Calculated properties

Q: What does PET-OMat-S (machine-learned potential) give for AlGaIn2S4 (space group #8) (-0.5% biaxial strain in the (010) plane)?
A: The volume per atom is 24.7 Å^3/atom.

Task: estimate the GGA-PBEsol result for anti-rutile dititanium nitride (-2% biaxial strain in the (110) plane).
Answer: volume per atom 11.7 Å^3/atom
As measured, unstrained Ti2N (P42/mnm) has a volume of 12.37 Å³/atom (diffraction).

Q: What does r²SCAN give for AuBaSr3Zn (space group #25)?
A: The volume per atom is 39.4 Å^3/atom.

Task: estimate the HSE result for Ge3Pb2Si (space group #8).
Answer: volume per atom 27.7 Å^3/atom

Q: What does SG4 give for Pb3Hg3Se5Te (space group P3m1)?
A: The volume per atom is 34.5 Å^3/atom.

Task: estimate the HSE result for Cs2Mg2SnTe4 (space group #12).
Answer: volume per atom 38.6 Å^3/atom

Task: estimate the r²SCAN result for FeNiTi4 (space group #123).
Answer: volume per atom 14.2 Å^3/atom

Q: What does GGA-PBEsol give for V2NiSi2 (space group Immm)?
A: The volume per atom is 12.4 Å^3/atom.

Task: estimate the GGA-PBEsol result for ZrTiN2 (space group Pmmn).
Answer: volume per atom 10.6 Å^3/atom

Task: estimate the mBEEF result for BCo3Hf (space group #221).
Answer: volume per atom 10.9 Å^3/atom

Task: estimate the HSE12+SOC result for alpha-lead dioxide (-1% uniaxial strain along [100]).
Answer: volume per atom 13.2 Å^3/atom
As measured, unstrained PbO2 (Pbcn) has a volume of 13.49 Å³/atom (diffraction).

Q: What does HSE give for Cd2SeTe (space group P-4m2)?
A: The volume per atom is 32.1 Å^3/atom.